Computed values

Formula; Space group; Case; experimental value; Method; Result
NaLuS2; R-3m; -; -; r2SCAN+rVV10; formation energy -2.12 eV/atom
MgAuF7; Imma; -; -; DFT (r2SCAN); calculated band gap 2.00 eV
CuCdO2Br; Cmcm; -; -; r2SCANh; volume 16.3 Å³/atom
Rb2CaTiF6; Fm-3m; -; -; DFT (r2SCAN); net magnetic moment 0.20 μB/atom
stannite-type Cu2ZnGeTe4; -; -; -; hybrid DFT (HSE06); calculated least direct gap 0.53 eV
As; I4/mcm; -; -; DFT (PBE); net magnetic moment 0.00 μB/atom
Ca2Pd3Ga; R-3m; -; -; DFT (r2SCAN); volume 18.7 Å³/atom
MnRuRhSb; F-43m; -; -; DFT (r2SCAN); net magnetic moment 1.25 μB/atom
D019 WIr3; P63/mmc; -; -; DFT (PBE); bulk modulus 354 GPa
Sr2HgF6; I4/mmm; -; -; DFT (r2SCAN); calculated band gap 3.26 eV
cubic perovskite CaTiO3; -; -; CaTiO3 (Pnma): formation enthalpy -1661 kJ/mol, or -3.442 eV/atom (298 K, Kubaschewski's thermochemical tables); r2SCANh; formation energy -3.41 eV/atom
Sc3AlO6; R3; -; -; DFT (PBE); net magnetic moment 0.00 μB/atom
Sc6FeSb2; P-62m; -; -; DFT (r2SCAN); formation energy -0.61 eV/atom
Ba2Cu2CdS4; P-4m2; -; -; DFT (r2SCAN); calculated band gap 0.94 eV
alpha-LiAlH4; P21/c; -; cohesive energy 1472.7 kJ/mol, or 2.5439 eV per atom (standard enthalpy of atomisation at 298 K), formation enthalpy -28.5 kcal/mol (298 K); the RPA on formation and cohesion (on PBE's orbitals); "cohesive energy by the RPA 2.57 eV per atom; formation energy by the RPA -0.21 eV per atom"
Gd5Au10Cd3In2; I4/mmm; -; -; DFT (r2SCAN); formation energy -0.71 eV/atom
K2SrY2Se5; P2/m; -; -; r2SCAN+rVV10; "density 4.22 g/cm³; cohesive energy 4.68 eV/atom"
NaTl3Cl4; I-43m; -; -; r2SCAN+rVV10; volume 26.9 Å³/atom
As2Cl4; P-1; -; -; r2SCAN+D4; volume 29.5 Å³/atom
Na2AuSb; Cmcm; -; -; DFT (r2SCAN); "density 5.88 g/cm³; energy above competing phases -51 meV/atom"
Sr2LuTa3O11; R-3c; -; -; hybrid DFT (HSE06); formation energy -3.19 eV/atom
Ir3Hg2Zn; P4/mmm; -; -; DFT (r2SCAN); formation energy 0.37 eV/atom
AlCr5S8; F-43m; -; -; DFT (r2SCAN); "largest atomic moment 3.40 μB; magnetisation 0.78 T; lead of parallel spins over the best other order 56 meV per magnetic atom"
NaLi3MoO5; P-1; -; -; DFT (r2SCAN); formation energy -2.21 eV/atom
CaAgBi; P63/mmc; -; -; r2SCAN+rVV10; "density 7.40 g/cm³; energy above competing phases 44 meV/atom; cohesive energy 3.25 eV/atom; states at Fermi level 0.04 per eV per atom"
BeHPO4·5H2O; P1; -; -; r2SCAN+rVV10; volume 7.7 Å³/atom
KV4O8; C2/m; transition: Curie; KV4O8 (I4/m): Curie-Weiss temperature -290 K (metallic state); r2SCAN+U fit to orders; "mean-field Curie temperature by the fit to orders 224 K; Curie-Weiss temperature by the fit to orders 192 K; magnon bandwidth by the fit to orders 179 meV; spin-wave stiffness by the fit to orders 94 meV Å²"
HoAu4; P21/m; -; -; DFT (PBE); "shear modulus 22 GPa; Young's modulus 62 GPa"
Li4HgAs2; P63/mmc; -; -; DFT (r2SCAN); calculated band gap 0.63 eV
SbNS2Cl6; Immm; -; volume 26.22 Å³/atom (diffraction); rev-vdW-DF2; volume 25.5 Å³/atom
VCrP; P-62m; -; -; DFT (r2SCAN); "density 6.27 g/cm³; energy above competing phases 17 meV/atom; cohesive energy 4.48 eV/atom; states at Fermi level 0.66 per eV per atom"
VO2; Pmn21; bands: r2scan, kelvin: 600; VO2 (phase not stated): band gap 0.67 eV (semiconducting state, below transition); r2SCAN+DMFT on the frontier bands at 600 K, paramagnetic; "paramagnet's gap by DMFT on the frontier bands 1.2 eV; paramagnet's lasting local moment along one axis by DMFT on the frontier bands 1 μB; instantaneous local moment along one axis by DMFT on the frontier bands 1 μB"